Simulation summary

crystal  space group  case  theory  remark  result  experimental value
elementary step Ru(CH3CH)* + * → Ru* + CH3CH* on Ru(10-15)  -  -  optB88-vdW//rev-vdW-DF2  the same calculation in rev-vdW-DF2 missed its lab check  intrinsic activation energy of the surface step, from the adsorbed reactant 0.67 eV  -
elementary step CH3C(CH)(CH2)NH2* → CH3C(C)(CH2)NH2* + H* on β-Mo2N(001) (Mo/N termination)  -  -  harmonic transition-state theory on rev-vdW-DF2  this method missed its lab check on barriers  base-10 logarithm of the forward reaction rate constant in s⁻¹ at 200 °C 11.1; base-10 logarithm of the forward reaction rate constant in s⁻¹ at 300 °C 11.5; base-10 logarithm of the forward reaction rate constant in s⁻¹ at 400 °C 11.8; log10 of the reverse rate constant in s⁻¹ at 300 °C, per site at unit coverages 7.6  -
AlH2Cl on Al-terminated Al3Ti(110)  -  -  detailed balance with unit sticking on optB88-vdW//rev-vdW-DF2  the same calculation in rev-vdW-DF2 missed its lab check on binding energies  log10 of the rate constant for desorption in s⁻¹ at 200 °C -1.8; log10 of the rate constant for desorption in s⁻¹ at 300 °C 1.4; log10 of the rate constant for desorption in s⁻¹ at 400 °C 3.7  -
gaseous Mo(CO)(PMe3)  -  name: carbonyl(trimethylphosphine)molybdenum  binary-encounter-Bethe (BEB) theory on Hartree-Fock orbitals with an ωB97M-V threshold  not checked against measurements; Hartree-Fock's electronic state may differ from DFT's  total electron impact ionisation cross-section at 8 eV 0.673 Å²; total electron impact ionisation cross-section at 10 eV 1.79 Å²; total electron impact ionisation cross-section at 12 eV 3.04 Å²; total electron impact ionisation cross-section at 15 eV 5.22 Å²; total electron impact ionisation cross-section at 20 eV 9.81 Å²; total electron impact ionisation cross-section at 30 eV 16.2 Å²  -
a-InGaO (In:Ga = 3:1)  -  In atom (bonded to 6 O; 3.94 Å from the defect) at interstitial H (charge +1; as a hydroxyl; nearest metals Ga at 2.3 Å, In at 2.6 Å, In at 2.8 Å, In at 3.0 Å and In at 3.0 Å)  HSE06 on r2SCAN geometries  such values missed their lab check, which had only other elements; a learned potential made the glass  ¹¹⁵In quadrupolar coupling constant C_Q 167 MHz  -
a-GaZnO (Ga:Zn = 1:5)  -  O atom (bonded to 1 Ga and 2 Zn; 2.72 Å from the defect) at an O vacancy (charge +2; the missing O was bonded to 1 Ga and 2 Zn; nearest metals Zn at 2.0 Å, Ga at 2.0 Å, Zn at 2.5 Å, Zn at 3.2 Å and Ga at 3.2 Å)  DFT-r2SCAN  not checked against measurements; a learned potential made the glass; without the cell's charged background, about 0.2 eV higher per unit of positive charge; with the core hole its sign may differ  initial-state ΔBE(O 1s) vs. the O mean in the defect-free film 0.44 eV; initial-state O 1s core-level binding energy shift relative to the same atom in the defect-free structure 0.56 eV  -
H–Si(100)(2×1) with one Si–H bond per dimer atom  -  N atom (in C10H24MoN3; bonded to C and Mo; one of 2 alike) of the adsorbed product of the step Si-H* + Mo(NtBu)2(NMe2)2 → Si-Mo(NtBu)2(NMe2)* + HNMe2, areal coverage of 0.85 per square nanometer  r2SCAN on r2SCAN+rVV10 geometries  the product may have lower forms  ground-state QTAIM charge of N -1.13 e; N Bader charge (core-hole state, incl. hole charge) -1.08 e; adsorbate's uptake of Bader electrons in response to core ionisation (overstates the charge transfer) 0.37; highest minus lowest initial-state N 1s core-level shift (CLS) among like atoms 0.11 eV  -
subsurface interstitial F under the Si-terminated tetragonal MoSi2(112) surface  -  1.2 F atoms/nm², most stable site up to 2.15 Å deep  rev-vdW-DF2  this method missed its lab check on pure metals; a host atom moved far off its site  E_abs of F (gas ref. HF − 0.5 H2, exothermic negative) 2.12 eV; energy with respect to surface-adsorbed F 3.88 eV  -
clean tungsten (110) surface  -  inhibitor layer of ethanethiol (bound by EtSH → C2H5S* + ½ H2), 1.48 nm² surface unit cell  RPBE//r2SCAN+rVV10  r2SCAN+rVV10 missed its lab check on layers' densities and losses; the full layer's count is a toss-up  saturation coverage θ_sat (filled until no sites remain or further molecules gain over 2.0 eV less than the first) 6.1 molecules per nm²  -
bare TiN(100)  -  reaction Mo(NtBu)2(NMe2)2 → Mo(NtBu)2(NMe2)* + NMe2* (Mo(NtBu)2(NMe2)2 = bis(tert-butylimido)bis(dimethylamido)molybdenum) at a full inhibitor layer of acetic acid (bound by AcOH → C2H3O2* + ½ H2; 5.6 per nm²), less one molecule per cell,, 1.78 nm² cell, gas at 10 Pa  transition-state theory on optB88-vdW//r2SCAN+rVV10  not checked against measurements; a structure isn't fully relaxed; from a constrained structure, not a true saddle; with estimated vibrations  Arrhenius E_a of the reaction from the adsorbed state at 250 °C 2.06 eV; log10[k(250 °C)/s⁻¹] for the adsorbed precursor state reacting -11.3; log10 of the rate constant of the reverse reaction in s⁻¹ at 250 °C 3.3; log10 of the site-normalized forward reaction rate in s⁻¹ at 250 °C, treating the reaction as irreversible -14.6  -
amorphous Si3N4 surface with 4.3 NH2 nm⁻² and 4.3 NH nm⁻²  -  reaction NH2* + FC6H4NH2 → C6H5FN* + NH3, in-plane cell area 1.16 nm², pressure of the gas 10 Pa  transition-state theory on HSE06-D3(BJ)//r2SCAN+rVV10  r2SCAN+rVV10 missed its lab check on sticking probabilities; its edge-sharing tetrahedra may be unusually reactive; one patch of a glass that a learned potential made; the slab has a lower form; with estimated vibrations  log10 of the rate constant of the reverse reaction in s⁻¹ at 250 °C -3.6; log10 of the fraction of impinging molecules that react at 250 °C -14.1  -
PtF4  Fdd2  -  optB88-vdW//rev-vdW-DF2  not checked against measurements; has imaginary modes  ΔH_f -1.38 eV atom⁻¹  formation enthalpy = -681.2 kJ/mol (at 298 K, by solution calorimetry)